Calculated properties

Crystal, Symmetry, System, lab value, Functional, Remark, Result
MgZn5Se6, "P3m1, No. 156", "+1.6% biaxial strain in (10-10), no Poisson relaxation", -, LDA, doubtful, strain energy Es 5.010 meV per atom
Zn4SeTe3, "P3m1, No. 156", -, -, PBE, doubtful: it includes the strain energy of another functional's geometry, ΔHf -0.5 eV atom⁻¹
rhombohedral LaGaO3, R-3c, on the lattice of LaTiO3, -, PBEsol, -, "mean nearest-neighbour distance 2.076 Å; ⟨dNN⟩ (Ga site, 6-fold coordination) 1.994 Å"
Y6ScGaN8, "C2/m, No. 12", -, -, r²SCAN, doubtful: it includes the strain energy of another functional's geometry, ΔHf -1.7 eV atom⁻¹
InScGaAlSe6, "R3, No. 146", -, -, PBEsol, -, ΔHf -0.8 eV atom⁻¹
boron nitride, "P-6m2, No. 187", -, BN (F-43m): volume 5.91 Å³/atom (diffraction), LDA, -, volume 9 A^3/atom
rubidium sulfide, "Pnma, No. 62", -, -, rSCAN, -, calculated band gap 2.6 eV
VNbC2, "P-6m2, No. 187", "-3% biaxial strain in (0001), no Poisson relaxation", -, PET-OMat-S (machine-learned potential), -, lowest ω_opt(Γ) (< 0 if imaginary) 210.3 cm-1
ScCu3Se3, "R-3, No. 148", -, -, PET-OMAD-S (machine-learned potential), -, volume 18 A^3/atom
TaO2, Pa-3, -, -, MACE-MPA-0 (machine-learned potential), -, longitudinal wave velocity of the polycrystalline aggregate 5.970 km s⁻¹; polycrystalline shear wave velocity 2.497 km s⁻¹; Debye characteristic temperature from elastic data 377.9 K
K3Ta2NbO9, P4/mmm, -, -, PBEsol, -, lowest ω_opt(Γ) (< 0 if imaginary) -167.3 cm-1; ⟨ε∞⟩ 5.855
Pb2HfTiO6, "P4mm, No. 99", "+1.5% biaxial strain in (100), no Poisson relaxation", -, PBE, without LO-TO splitting, ω_max(Γ) 726 cm-1